Calculated properties

Task: estimate the revPBE0 result for AgScMnCl6 [P312].
Answer: computed band gap 4.90 eV

Q: What does DFT (PBEsol) give for Y2RuNiZn [Imm2] (-1% biaxial strain in the (001) plane)?
A: The computed band gap is 0.00 eV.

Q: What does PBE0 give for bismuth(III) phosphate [Cmcm, no. 63] (under 8 GPa pressure)?
A: The computed band gap is 5.95 eV.
As measured, BiPO4 (phase not stated) at ambient pressure has an optical gap of 4.2 eV (Tauc-type extrapolation, hydrothermal powder, UV-Vis diffuse reflectance).

Task: estimate the HSE06 hybrid DFT result for Zn2CdC3N6 [C2/m, no. 12].
Answer: computed band gap 3.49 eV

Task: estimate the evGW0@r2SCAN result for K2PbSSe [P21/m, no. 11].
Answer: computed band gap 2.33 eV

Q: What does TASK give for CsAgPo [P4/nmm] (+3% biaxial strain in the (001) plane)?
A: The computed band gap is 1.59 eV.

Task: estimate the HSE06 hybrid DFT result for Y2Ga2Al3As7 [R3m, no. 160].
Answer: computed band gap 1.55 eV

Task: estimate the PBE0 result for BaAg2SiS4 [I222].
Answer: computed band gap 2.68 eV
Experiment gives BaAg2SiS4 (I-42m) a band gap of 2.2 eV (powder, diffuse reflectance).

Q: What does DFT-LDA give for SrCaCu4Si4 [Cmmm, no. 65]?
A: The computed band gap is 0.00 eV.

Task: estimate the r2SCAN meta-GGA result for W3VC2N2 [R-3m, no. 166] (fixed Ti3VC2N2 cell).
Answer: computed band gap 0.00 eV

Q: What does HSE06 hybrid DFT give for Cu2SiO4 [I-42d, no. 122] (+0.8% (001) biaxial strain) (remark: doubtful)?
A: The computed band gap is 2.55 eV.

Task: estimate the BEEF-vdW result for Sc3RhIn3Si2 [P-62m, no. 189].
Answer: computed band gap 0.00 eV

Task: estimate the HSE06 hybrid DFT result for cubic antiperovskite Sr3GeO [Pm-3m, no. 221].
Answer: computed band gap 0.25 eV

Q: What does HISS give for Ni3Ga [I4/mmm, no. 139]?
A: The computed band gap is 0.00 eV.
In the lab, Ni3Ga (Cu3Au type, Pm-3m) shows a band gap of 0 eV (a metal, no gap).

Task: estimate the r2SCAN meta-GGA result for Sc2AuZn [P4/mmm].
Answer: computed band gap 0.00 eV

Q: What does B1WC give for Ag2SnPbBr6 [Cm, no. 8] (+2% biaxial strain parallel to (001), zero out-of-plane strain)?
A: The computed band gap is 3.62 eV.

Task: estimate the HSE06 hybrid DFT result for CaZrBi2 [R-3m, no. 166] (uniaxial strain ε = +2.4% along [1-100]).
Answer: computed band gap 0.00 eV

Task: estimate the DSH result for CdHg2Zn2S5 [I-4m2, no. 119] (fixed CdHg2Zn2Se5 cell).
Answer: computed band gap 1.49 eV

Task: estimate the HSE06 hybrid DFT result for WMoPt4 [P4/mmm, no. 123] (uniaxial strain ε = +0.8% along [001]).
Answer: computed band gap 0.00 eV

Q: What does PBEsol+D3 give for CsRb3TeHI [Imm2, no. 44]?
A: The computed band gap is 2.17 eV.

Q: What does HSE06 hybrid DFT give for MgTlAs [P4/nmm, no. 129] (fixed MgTlSb cell)?
A: The computed band gap is 0.19 eV.

Task: estimate the GW (G0W0 from r2SCAN) result for K2NbBiO6 [Fm-3m].
Answer: computed band gap 1.94 eV

Q: What does HISS+SOC give for In2Te [R-3m] (at 8 GPa)?
A: The computed band gap is 0.00 eV.

Task: estimate the HISS result for D022 zirconium trialuminide.
Answer: computed band gap 0.00 eV
In experiments on ZrAl3 (tetragonal, I4/mmm), the band gap is 0 eV (a metal, no gap).